TiCo4Pt (F-43m), -1.5% biaxial strain in the (111) plane
functional: GGA-PBEsol
atomic volume: 12 A^3/atom

Ruddlesden-Popper Ca3O7Ti2, (001)-plane biaxial strain: +0.75%
functional: r²SCAN
energy difference ΔE with respect to the unstrained lattice: 1.064 meV per atom
average of the two in-plane principal stresses (tension taken as positive): 2.054 GPa

monoclinic C2Ge3Si3 (Pm)
functional: HSE
density of states within about 0.2 eV of the Fermi energy: 0.072 states/eV per atom

Hf5ZrSe8 (P1), -0.5% uniaxial strain along [001]
functional: r²SCAN
lattice constant a: 7.296 Å
cell parameter along the b axis: 7.334 Å
lattice parameter c: 7.391 Å
theoretical density: 8.727 g/cm³
average nearest-neighbor distance: 2.666 Å
shortest center-to-vertex distance in the Se coordination polyhedron: 2.629 Å

tetragonal CoCuTa2 (I4/mmm)
functional: HSE12
calculated Eg: 0.0 eV

rhombohedral As4In7PSb2 (R3m)
functional: PET-MAD-S 1.6 (machine-learned potential)
lowest ω_opt(Γ) (< 0 if imaginary): 22.98 cm-1

tetragonal NbRe4W2 (I4mm)
functional: PET-OMat-S (machine-learned potential)
formation energy per atom: 0.1 eV per atom

Cd4SSe2Te (P-4m2), -1% uniaxial strain along [001]
functional: GGA-PBEsol
CBM effective mass: 0.05 m₀

Heusler Co2FeGe
functional: GGA-PBEsol
lattice constant a: 5.666 Å
theoretical density: 8.998 g/cm³
average nearest-neighbor distance: 2.453 Å
experimental value: a = 5.751 Å (polycrystal, XRD)

orthorhombic AlCo2Sc2 (Immm)
functional: GGA-PBEsol
elastic Debye temperature θD: 386.1 K

monoclinic N5Sn2Ti3 (C2/m), (010)-plane biaxial strain: -3%
functional: r²SCAN
longest Sn bond length in the first coordination shell: 2.309 Å
perpendicular strain ε⊥ along the (010) normal: 1.058 %

TaTi5C2 (Pm)
functional: r²SCAN
density of states within about 0.2 eV of the Fermi energy: 0.706 states/eV per atom

Cd5CrNi2O8 (P4/mmm)
functional: HSE
remark: doubtful: it includes the strain energy of another functional's geometry
formation energy per atom: -1.1 eV per atom

monoclinic CaCd2K2Te4 (C2/m)
functional: MACE-MPA-0+D3(BJ) (machine-learned potential)
G_Hill: 10.79 GPa
Young's modulus (Voigt–Reuss–Hill average): 27.33 GPa
Hill-averaged Poisson ratio: 0.267
longitudinal sound velocity vl (polycrystalline): 2.688 km/s
speed of sound (shear waves, polycrystal): 1.516 km/s
elastic Debye temperature θD: 155.7 K

trigonal Al5As4Bi2In (P3m1)
functional: SOGGA
formation energy per atom: -0.1 eV per atom

tetragonal FeSbO4 (iron(III) antimonate) (I41md), (001)-plane biaxial strain: +1.2%
functional: r²SCAN+rVV10
remark: doubtful: the result may have an error that comes from the set-up or the analysis
largest single-site spin moment (m_max): 4.024 μB

trigonal MoSe7TeW3 (P3m1)
functional: GFN1-xTB (tight binding)
elastic modulus C33: 94.06 GPa
elastic modulus C44: 20.47 GPa
Hill-averaged Poisson ratio: 0.200

tetragonal BaZrSe3 (barium zirconium selenide) (I4/mcm)
functional: WC
calculated Eg: 0.6 eV

TiNb3Ga4 (Pmm2), +2% biaxial strain in the (001) plane
functional: GGA-PBEsol
density of states within about 0.2 eV of the Fermi energy: 0.447 states/eV per atom
energy difference ΔE with respect to the unstrained lattice: 12.01 meV per atom
average of the two in-plane principal stresses (tension taken as positive): 5.754 GPa

Pd5AuBi4 (Immm), +1.5% shear strain between [010] and [001]
functional: PET-OMAD-S (machine-learned potential)
energy difference ΔE with respect to the unstrained lattice: 0.190 meV per atom
shear stress: 0.225 GPa

tetragonal Al2In2PSb3 (P-4m2)
functional: HSE
calculated minimum direct band gap: 1.073 eV

Nb2Ag (Cmmm)
functional: GGA-PBEsol
incompressibility: 169 GPa

trigonal Co4In3SbSn2 (P3m1)
functional: PET-OMat-S (machine-learned potential)
G_Hill: 26.46 GPa
Young's modulus (Voigt–Reuss–Hill average): 71.85 GPa
elastic modulus C11: 106.9 GPa
elastic modulus C12: 63.80 GPa
elastic modulus C13: 80.16 GPa
elastic modulus C33: 95.27 GPa

hexagonal AuSi (P63/mmc)
functional: r²SCAN
formation energy per atom: 0.2 eV per atom

hexagonal RaO (radium oxide) (P63/mmc)
functional: HSE
calculated minimum direct band gap: 3.444 eV
median energy of optical transitions: 8.851 eV

monoclinic F2NbO8Sn2V (Cm)
functional: PET-OMAD-S (machine-learned potential)
lowest ω_opt(Γ) (< 0 if imaginary): -51.20 cm-1

calcite-type InBO3 (R-3c), +2% uniaxial strain along [1-100], other dimensions held
functional: DFT-LDA
mh* (harmonic average over directions): 1.477 m₀
energy difference ΔE with respect to the unstrained lattice: 4.227 meV per atom
uniaxial stress (+ tensile, − compressive): 6.434 GPa

Ta5Al2C3 (R-3m)
functional: PET-OMAD-S (machine-learned potential)
atomic volume: 14 A^3/atom

orthorhombic C2InV5 (Immm)
functional: GGA-PBEsol
incompressibility: 217 GPa

Sc4ZrFe5 (P4/mmm), at 4 GPa
functional: GGA-PBEsol
net spin moment: 0.2 μ_B/atom

tetragonal Ca2GaNbO6 (I4/m)
functional: MACE-MPA-0 (machine-learned potential)
remark: without LO-TO splitting
ω_max(Γ): 788 cm-1

tetragonal AlLaMgY (P4/nmm)
functional: GGA-PBEsol
density of states within about 0.4 eV of the Fermi energy: 0.801 states/eV per atom
ΔE vs. F-43m order: 21.34 meV per atom